First-principles data

Calculations on orthorhombic Ge5Si3 (Pmm2) ([100] axis strained uniaxially by -0.75%) with LDA yield a theoretical smallest direct gap of 0.563 eV.

Calculations on monoclinic Rb2AuCuO2 (C2/m) (constrained to the Cs2AuCuO2 lattice) with GGA-PBE yield a theoretical smallest direct gap of 1.193 eV.

Calculations on orthorhombic Ti3Zn (Pmm2) (+1.5% isotropic strain within the (001) plane) with r²SCAN yield a theoretical band gap of 0.0 eV.

Calculations on tetragonal NaMnAs (P4/nmm) (-1.2% isotropic strain within the (110) plane) with GGA-PBE yield a largest spin moment on one atom of 3.250 μB. Measurements on unstrained NaMnAs (tetragonal Cu2Sb-type, P4/nmm) find an ordered moment of 4 μB (powder, for Mn, neutron diffraction).

With revTPSS, we obtain for Au3Cu3Sn2 (P-6m2) a theoretical band gap of 0.0 eV.

Calculations on WMoS2Te2 (P-6m2) (-1.6% biaxial strain in the (0001) plane) with rVV10 yield a lattice constant a of 3.344 Å, a lattice constant c of 13.44 Å, a density of 7.642 g/cm³, a mean distance to the nearest neighbour of 2.602 Å, a shortest distance from W to its first shell of neighbours of 2.738 Å and a longest distance from W to its first shell of neighbours of 2.738 Å.

Calculations on tetragonal Hf2GeSiO8 (I-4) with LDA (remark: doubtful) yield a hole mass (harmonic mean over directions) of 1.421 m_e.

With GGA-PBE, we obtain for rhombohedral AsAlO3 (R3m) (at 6 GPa) a volume of 11 Å³/atom.

With PBEsol0, we obtain for Al2NP (P3m1) a theoretical band gap of 0.8 eV.

With LAK, we obtain for a 2D sheet of HfZrSn4S12 an electron affinity of 5.5 eV.

Calculations on rhombohedral Au3Zn2 (R-3m) with GGA-PBEsol yield a volume of 16 Å³/atom.

With PBE+D3, we obtain for Ca2OF2 (Cmmm) (remark: doubtful) a hole mass (harmonic mean over directions) of 2.697 m_e.

With GGA-PBE, we obtain for fcc elemental silver a density of states within about 0.2 eV of the Fermi level of 0.274 states/eV per atom, a mean Fermi velocity of 14.04 10⁵ m/s, a shear modulus (Hill average) of 27.35 GPa, a Young's modulus (Hill average) of 74.48 GPa, an elastic constant C11 of 109.5 GPa and an elastic constant C12 of 80.12 GPa. As measured, it has a shear modulus of 30.3 GPa (293 K, isotropic aggregate), a Young's modulus of 79 GPa (fcc), a C11 of 119 GPa (single crystal) and a C12 of 93.4 GPa (fcc, 298 K).

With r²SCAN, we obtain for Ti2Nb3MoN6 (Cm) a density of states within about 0.4 eV of the Fermi level of 0.406 states/eV per atom.

With GW (G0W0 from PBE), we obtain for tetragonal HfO2 (hafnia) (P42/nmc) a theoretical smallest direct gap of 6.449 eV. In the lab, HfO2 (monoclinic, P21/c) shows a smallest direct gap of 5.61 eV (powder, 300 K, diffuse reflectance).

Calculations on orthorhombic TiGe2O6 (C222) with MACE-MPA-0 (machine-learned potential) yield a volume of 18 Å³/atom.

Calculations on rhombohedral In2GaAl2N5 (R3m) with PET-OMAD-S+D3(BJ) (machine-learned potential) yield an elastic constant C44 of 61.80 GPa.

Calculations on orthorhombic HgCdSSe (Pmm2) with revPBE yield a formation energy of -0.5 eV/atom.

With GGA-PBE, we obtain for tetragonal SnPbSeTe (P4/mmm) a formation energy of -0.4 eV/atom.

Calculations on tetragonal RhCoAl2 (P4/mmm) with GGA-PBEsol yield a volume of 12 Å³/atom.

With GGA-PBEsol, we obtain for NiAl7 (C2/m) a shortest distance from Ni to its first shell of neighbours of 2.583 Å and a longest distance from Ni to its first shell of neighbours of 2.822 Å.

Calculations on CoAgSnSb (Pmn21) with AM05 (remark: doubtful: it includes the strain energy of another functional's geometry) yield a formation energy of 0.1 eV/atom.

Calculations on orthorhombic Sr2PdO3 (Immm) (-0.75% isotropic strain within the (100) plane) with r²SCAN yield a volume of 15 Å³/atom. In experiments on unstrained Sr2PdO3 (Immm), the volume is 15.05 Å³/atom (diffraction).

Calculations on NaLaHfTiO6 (F-43m) with r²SCAN (remark: doubtful) yield a hole mass (harmonic mean over directions) of 1.395 m_e.